## trigonal GaPbIO₆ (space group P312, #149), (112̄0) slab, 7.8 Å film
HSEsol results
calculated energy band gap: 3.44 eV

## YNi4Ga6 (space group P-6m2), neutral Ni-on-Ga antisite (12-fold site), 33-atom cell, from the pure elements
r2SCAN+rVV10 results
ΔEf: 0.64 eV

## orthorhombic Cu₃SbS₄ (space group Pmn2₁, #31), substitutional Pb impurity at the Cu site (PbCu) (site 1 of 2), 1 in 12
DFT-PBEsol results
density of states N(E) averaged over approximately EF ± 0.4 eV: 0.377 states/eV per atom

## orthorhombic Rh₃Cu₄Ni (space group Cmmm, #65)
DFT-PBEsol results
calculated density: 10.56 g/cc
mean distance to the closest neighbouring atom: 2.562 Å
a-axis lattice constant: 7.301 Å
b lattice parameter: 7.360 Å
c lattice constant: 3.637 Å
mean interatomic distance between nickel and its 12 nearest neighbouring atoms: 2.571 Å

## monoclinic BiSe₂ (bismuth diselenide) (space group C2/m, #12)
r2SCAN0 results
calculated energy band gap: 2.08 eV

## trigonal YGaGe (space group P3m1, #156), (112̄0) slab, 8.2 Å film
DFT (LDA) results
remark: doubtful: it includes the strain energy of another functional's geometry
surface energy σ: 1.23 J/m²

## BaZnSe2 (space group P42/m)
optB88-vdW results
formation enthalpy: -1.38 eV/atom

## tetragonal ordered Sc₀.₆₂₅Al₀.₃₇₅N (space group P4mm, #99), neutral Sc vacancy (VSc) (site 1 of 4), 32-atom cell, from the pure elements
SevenNet-l3i5 (machine-learned potential) results
ΔEf: 7.90 eV

## VTaO4 (space group P21/c), (001) surface, 7.5 Å film
DFT-PBEsol results
surface energy σ: 1.50 J/m²

## SnO2 (space group P42/nmc)
DFT-HSE06 results
calculated energy band gap: 2.75 eV
measured: SnO2 (P42/mnm): band gap = 3.59 eV

## monoclinic Er₂Zr₂O₇ (space group C2/m, #12)
DFT-r2SCAN results
calculated energy band gap: 2.12 eV

## VCu2 (space group I4/mmm)
DFT-PBEsol results
density of states N(E) averaged over approximately EF ± 0.2 eV: 0.833 states/eV per atom
average vF: 4.055 10⁵ m/s
shear modulus (VRH average): 62.06 GPa
polycrystalline Young's modulus (Hill): 167.1 GPa
elastic stiffness constant C11: 270.4 GPa
elastic stiffness constant C12: 123.6 GPa

## rhombohedral LiFeTi₂O₆ (space group R3, #146)
r2SCAN+rVV10 results
remark: not the ground state
highest spin moment of any atom: 4.017 μ_B

## trigonal BaTiV₂O₈ (space group P3̄m1, #164), substitutional Br impurity at the O site (Br_O) (1-fold site), 1 in 24
r2SCAN+D3(BJ)-ATM results
total spin moment ms of the cell: 1 μ_B

## trigonal CaMg₂P₂O₈ (space group P3̄, #147), (101̄1) slab, 3.8 Å film
BEEF-vdW results
valence band maximum below the vacuum level: 7.44 eV

## monoclinic ordered Ga₀.₅Al₀.₅Cl₂ (space group P2₁/c, #14), (001) slab, 14.1 Å film
DFT-PBEsol results
electron affinity χ: 2.80 eV

## tetragonal Ti₅Fe₄Ga (space group P4/mmm, #123), (101) slab, 11.5 Å film
r2SCAN-L results
remark: doubtful: it includes the strain energy of another functional's geometry
surface energy σ: 2.56 J/m²

## triclinic LaRhAl₁₁ (space group P1̄, #2), neutral Al vacancy (VAl) (next to 10 Al), 26-atom cell
DFT-PBEsol results
density of states N(E) averaged over approximately EF ± 0.4 eV: 0.405 states/eV per atom

## WSeTe, free-standing 2D crystal
DFT-HSE06 results
work function φ: 4.68 eV

## monoclinic Bi₂Sb₂Se₃Te₃ (space group P2/m, #10), free-standing 2D crystal, 1 layer
HSE06+D3 results
electron affinity χ: 4.82 eV

## tetragonal PdNiCuGa (space group I4̄m2, #119), substitutional Sn impurity at the Ga site (SnGa), 1 in 8
r2SCAN+SOC results
density of states N(E) averaged over approximately EF ± 0.4 eV: 0.335 states/eV per atom

## rhombohedral Sc₄NiCu₂Ga (space group R3̄m, #166), (112̄0) slab, 9.1 Å film
DFT-r2SCAN results
calculated energy band gap: 0.00 eV

## Rb2HOBr (space group P21/m), (010) surface, 6.6 Å film
r2SCAN+rVV10 results
electron affinity χ: 1.05 eV

## monoclinic Hf₃ZrS₂Se₆ (space group Pm, #6)
rVV10 results
bulk modulus K: 36 GPa

## TaIrCo (space group P63/mmc), (10-10) surface, 11.0 Å film
vdW-DF-cx results
remark: doubtful: it includes the strain energy of another functional's geometry
surface energy σ: 3.02 J/m²

## monoclinic MgZn₄S₃Te₂ (space group Cm, #8), neutral Te vacancy (VTe) (next to 1 Mg and 3 Zn), 30-atom cell, from the pure elements
DFT (LDA) results
remark: doubtful: it includes the strain energy of another functional's geometry
ΔEf: 3.02 eV

## trigonal HgSb₂ (space group P3̄m1, #164), neutral O interstitial (Oᵢ), 27-atom cell, Sb-rich
DFT-PBEsol results
ΔEf: -0.89 eV

## rhombohedral YScSe₂ (space group R3m, #160), (112̄0) slab, 7.6 Å film
DFT-PBEsol results
work function φ: 3.23 eV

## ordered In₀.₅Ga₀.₅Bi, (110)-oriented slab, about 13 Å thick (on the ordered crystal's own axes), with As for the outermost Bi
DFT-HSE06 results
remark: doubtful
density of states N(E) averaged over approximately EF ± 0.2 eV: 0.337 states/eV per atom

## hexagonal Sc₂NS (space group P6₃/mmc, #194), neutral N on the S site (NS), 32-atom cell, from the pure elements
DFT-r2SCAN results
ΔEf: 1.60 eV

## rhombohedral Nb₂Ti₃C₅ (space group R3̄m, #166), neutral C vacancy (VC) (site 2 of 3), 40-atom cell
BEEF-vdW results
density of states N(E) averaged over approximately EF ± 0.4 eV: 0.306 states/eV per atom

## tetragonal Cr₂Ni₉Sn (space group P4/mmm, #123), neutral Sn on the Ni site (SnNi) (site 1 of 4), 48-atom cell
DFT-r2SCAN results
average outward displacement of the defect's nearest neighbors: 0.058 Å
largest atomic shift in the host crystal: 0.167 Å